DFT results

Q: What does r²SCAN give for Os2TiAl [P4/mmm]?
A: The density is 13.43 g/cm³, the energy above competing phases is 9 meV/atom, the cohesive energy is 6.78 eV/atom and the states at Fermi level is 0.57 per eV per atom.

Task: estimate the r²SCAN result for Y2BeSi3 [P6/mmm] (spin-orbit: if heavy).
Answer: phonon-limited resistivity at 300 K along the best direction in r2SCAN, with any correction for spin-orbit coupling 20.12 μΩ cm, ratio of the highest to the lowest resistivity by direction in r2SCAN, with any correction for spin-orbit coupling 1.84, phonon-limited resistivity at 77 K by Ziman's formula in r2SCAN, with any correction for spin-orbit coupling 2.45 μΩ cm, rise of the phonon-limited resistivity with temperature at 300 K in r2SCAN, with any correction for spin-orbit coupling 0.413 % per K, Drude lifetime of the electrons at 300 K in r2SCAN, with any correction for spin-orbit coupling 17.0 fs and plasma energy in r2SCAN, with any correction for spin-orbit coupling 3.48 eV

Task: estimate the r²SCAN result for Ti4Sn5O18 [P321].
Answer: volume 11 Å³ per atom

Task: estimate the r²SCAN result for Ba2RhCd [P21/m].
Answer: volume 34 Å³ per atom

Task: estimate the Boltzmann equation in r2SCAN+rVV10 result for RbAgHgTe2 [Pnma] (temperature: 300).
Answer: mean width of the phonons, as a share of their frequency, at 300 K by the Boltzmann equation in r2SCAN 9.48 %

Task: estimate the r²SCAN result for BaCa2MgCd5AsP5 [Cm].
Answer: density 4.83 g/cm³ and energy above competing phases 22 meV/atom

Task: estimate the r2SCAN+rVV10 result for PF3 [Pnma].
Answer: bulk modulus 7 GPa

Experimentally, YbMo6S8 (R-3) has a volume of 18.36 Å³/atom (diffraction).
Task: estimate the r²SCAN result for YbMo6S8 [R-3].
Answer: volume 18 Å³ per atom

Q: What does r2SCAN+rVV10 give for the (001) face of PbBiTeI3 [P-4m2]?
A: The surface energy is 0.2 J/m².

Q: What does HSE06 give for BeTiGeO5 [Pnma]?
A: The calculated least direct gap is 4.25 eV and the calculated band gap with spin-orbit coupling is 4.11 eV.

Q: What does Boltzmann equation in r2SCAN+rVV10 give for WMoS4 [P-6m2] (temperature: 300)?
A: The mean lattice thermal conductivity in r2SCAN with dispersion forces at 300 K is 95.1 W/(m K), the lattice thermal conductivity in its worst direction at 300 K by the Boltzmann equation in r2SCAN is 1.75 W/(m K), the ratio of the best direction's lattice thermal conductivity to the worst's at 300 K by the Boltzmann equation in r2SCAN is 81.05, the mean width of the phonons, as a share of their frequency, at 300 K by the Boltzmann equation in r2SCAN is 0.17 % and the share of the lattice thermal conductivity that is tunnelling between modes at 300 K by the Boltzmann equation in r2SCAN is 0.04 %.

Task: estimate the r²SCAN result for Ga7N6 [R3m].
Answer: net magnetic moment 0.0 μB per atom

Task: estimate the r²SCAN result for the (110) surface of ReRu2Al3Ge2 [P4mm].
Answer: work function 4.5 eV

Experimentally, V2O5 (Pmmn) has a density of 3.35 g/cm³ (orthorhombic, theoretical density) and a cohesive energy of 5.6292 eV per atom (0 K).
Task: estimate the r2SCAN+rVV10 result for α-divanadium pentoxide.
Answer: density 3.50 g/cm³, energy above competing phases 13 meV/atom and cohesive energy 5.92 eV/atom

Task: estimate the r²SCAN result for NiAlSi [Ima2].
Answer: density 4.91 g/cm³, energy above competing phases 173 meV/atom, cohesive energy 4.66 eV/atom and states at Fermi level 0.32 per eV per atom

Task: estimate the r²SCAN result for CsIr3Te8 [C2/m].
Answer: bulk modulus 22 GPa

Q: What does r²SCAN give for CuAuWTe4 [P-42c]?
A: The net magnetic moment is 0.0 μB per atom.

Task: estimate the r²SCAN result for barium zinc orthosilicate [Pna21].
Answer: calculated band gap 4.3 eV

Q: What does r2SCAN, of the electrons alone, at long wavelengths give for Ca7Si16O39 [R-3]?
A: The birefringence is 0.089 and the refractive index is 1.498.

Task: estimate the r2SCAN+rVV10 result for Ag2NOF7 [P1].
Answer: volume 15 Å³ per atom

Task: estimate the linear response in r2SCAN result for YZr3MoTc7 [P3m1] (spin-orbit: if heavy).
Answer: electron-phonon coupling λ 1.53

Task: estimate the Boltzmann equation in PET-MAD, on a structure that the potential relaxed and DFT didn't result for CuInSeS [Pmm2] (temperature: 300).
Answer: mean lattice thermal conductivity at 300 K by the Boltzmann equation in a learned potential 6.84 W/(m K), lattice thermal conductivity in its best direction at 300 K by the Boltzmann equation in a learned potential 8.06 W/(m K), lattice thermal conductivity in its worst direction at 300 K by the Boltzmann equation in a learned potential 5.52 W/(m K), ratio of the best direction's lattice thermal conductivity to the worst's at 300 K by the Boltzmann equation in a learned potential 1.46, mean lattice thermal conductivity with one isotope of each element at 300 K by the Boltzmann equation in a learned potential 6.90 W/(m K) and mean width of the phonons, as a share of their frequency, at 300 K by the Boltzmann equation in a learned potential 3.70 %

Experimentally, WB2 (P63/mmc) has a band gap of 0 eV (metallic, no gap).
Task: estimate the r²SCAN result for tungsten diboride [R-3m].
Answer: calculated band gap 0.0 eV

Task: estimate the r²SCAN result for Ge4NbWN8 [Pmma].
Answer: density 6.94 g/cm³, energy above competing phases 1 meV/atom, cohesive energy 5.28 eV/atom and states at Fermi level 0.13 per eV per atom